Simulation summary

According to hybrid DFT (HSE06), rhombohedral Ti3NbC2N2 (R3m) (-1.5% strain applied along the [11-20] axis) has a V/N of 10 Å³ per atom.

At the hybrid DFT (HSE06) level, hexagonal SrPdTl (P-62m) shows a V/N of 26 Å³ per atom.

According to MACE-MPA-0 (machine-learned potential), cubic ordered Ba0.5Ca0.5Ta0.5Nb0.5O3 (F-43m) (+1% strain applied along the [001] axis) has a V/N of 14 Å³ per atom.

At the MACE-MPA-0 (machine-learned potential) level, tetragonal Co2NiAl3 (P4/mmm) shows a V/N of 12 Å³ per atom.

At the DFT (r2SCAN) level, rhombohedral Sr3RuS6 (R-3c) shows a V/N of 23 Å³ per atom.

According to DFT (PBEsol), rhombohedral Ru6Co (R-3m) (under 1.5 GPa) has a V/N of 14 Å³ per atom.

According to DFT (r2SCAN), monoclinic CdSbSe2I (C2/m) has a V/N of 30 Å³ per atom.

According to GFN1-xTB (tight binding), In2B2Al3P7 (R3m) has a V/N of 20 Å³ per atom.

According to PET-OMat-S (machine-learned potential), rhombohedral ordered Hg0.75Cd0.25Se0.5Te0.5 (R3m) has a V/N of 34 Å³ per atom.

According to rev-vdW-DF2, rhombohedral Cd4SnS3Te2 (R3m) has a V/N of 24 Å³ per atom.

Experimentally, unstrained ZnPo (F-43m) has a volume of 31.39 Å³/atom (diffraction). According to DFT (LDA), ZnPo (P63mc) (+3% biaxial strain in the (0001) plane) has a V/N of 31 Å³ per atom.

At the DFT (r2SCAN) level, tetragonal ordered InAs0.25Sb0.75 (I-42m) shows a V/N of 33 Å³ per atom.

In the lab, Ni (Fm-3m) shows a volume of 10.94 Å³/atom (diffraction). At the DFT (LDA) level, cubic Ni (Im-3m) shows a V/N of 10 Å³ per atom.

According to SevenNet-l3i5 (machine-learned potential), hexagonal MnIrP (P-62m) has a V/N of 14 Å³ per atom.

At the MS-B86bl level, hexagonal Hf3Rh2PdAl3 (P-62m) shows a V/N of 17 Å³ per atom.

According to MACE-MPA-0 (machine-learned potential), Sr3Sc2O7 (I4/mmm) has a V/N of 15 Å³ per atom.

Experiment gives unstrained Ac2O3 (P-3m1) a volume of 18.16 Å³/atom (diffraction). At the hybrid DFT (HSE06) level, trigonal Ac2O3 (P-3m1) (-1% equibiaxial strain in (0001)) shows a V/N of 18 Å³ per atom.

Experimentally, unstrained HfO2 (P21/c) has a volume of 11.53 Å³/atom (diffraction). According to PET-MAD-S 1.6 (machine-learned potential), cotunnite HfO2 (-1% strain applied along the [010] axis) has a V/N of 10 Å³ per atom.

According to hybrid DFT (HSE06), trigonal Rb2Sn2SbBi (P3m1) has a V/N of 40 Å³ per atom.

At the DFT (r2SCAN) level, orthorhombic Ag2SnS2Te (Cmc21) (+0.5% strain applied along the [100] axis) shows a V/N of 27 Å³ per atom.

According to DFT (r2SCAN), orthorhombic ordered Hf0.5Zr0.5Ni4As2 (Cmmm) (-1% equibiaxial strain in (100)) has a V/N of 13 Å³ per atom.

At the DFT (r2SCAN) level, In2SiO5 (Pnma) shows a V/N of 13 Å³ per atom.

At the SevenNet-l3i5 (machine-learned potential) level, monoclinic MgCuAgZn6 (Cm) (+0.75% equibiaxial strain in (010)) shows a V/N of 15 Å³ per atom.

According to hybrid DFT (HSE06), monoclinic BaSn2O3 (C2/c) (under 0.5 GPa) has a V/N of 21 Å³ per atom.